Computed values

Calculations on zinc-doped GaSb with a dopant concentration of 10^19.35 cm⁻³, annealed at 450 °C after growth at 625 °C, an anion share of 0.72 and a hydrogen partial pressure of 10^−2 bar with VASP (PBEsol) yield a common logarithm of the number of holes per cubic centimeter of 19.47, an acceptor depth of 0.0105 eV, a log₁₀ of the charge carried by compensating defects in e per cm³ of 14.12 and a supersaturation of the dopant of -0.706 eV.
With r2SCAN, with faces that PET-OMat relaxed and DFT didn't, we obtain for LiAlS2 in Pna21 a nanoparticle formation energy at a size of 5 nm, from slabs relaxed only with a machine-learned interatomic potential of -1.382 eV/atom.
With r2SCAN-D4, we obtain for SiH2BrI a lattice energy of 49.4 kJ mol⁻¹ and a molar volume (VM) of 72.6 cm³/mol.
Calculations on Sn2OS in P4/nmm with HSE06+D3 yield a calculated minimum direct band gap of 1.80 eV and a mass per unit volume of 5.73 g/cm³.
With the study of a defect (r2SCAN, against HSE06's band edges, with one trapped carrier's self-interaction removed), we obtain for Sc on Zr's site in Zr2ON2 in C2/m a classical carrier capture barrier ΔEb of 2.01 eV, a photon energy at the acceptor emission maximum of 2.09 eV and a ΔEf of the defect at midgap under optimal growth conditions for its formation of 1.20 eV.
With r2SCAN+rVV10, we obtain for YCuOSe in #166 a magnetic moment of 0.00 μB/atom.
With r²SCAN, we obtain for CaMgSi2O6 in #1 a calculated bandgap of 5.34 eV.
Calculations on 3R-ZnIn2S4 with r2SCAN+rVV10 yield a calculated bandgap of 0.65 eV. As measured, it has a band gap of 2.86 eV (single crystal, optical absorption at room temperature).